Simulation summary

Experiment gives unstrained Cu3Sn (Cmcm) a band gap of 0 eV (metallic, no gap). LDA gives epsilon-Cu₃Sn in Pmmn ((001)-plane biaxial strain: -1.5%) a computed energy gap of 0.00 eV. MACE-MPA-0 (machine-learned potential) gives TaNb7P8 in P2/m a cell volume per atom of 16.3 Å3/atom. MACE-MPA-0 (machine-learned potential) gives GaAlO₃ in Cm ((001)-plane biaxial strain: +0.75%) a cell volume per atom of 10.4 Å3/atom. r²SCAN+rVV10 predicts that WSe3 in Pbca (remark: doubtful: it relaxed to a cell whose proportions differ from the given one's by over 8%) has an enthalpy of formation of -0.13 eV/atom.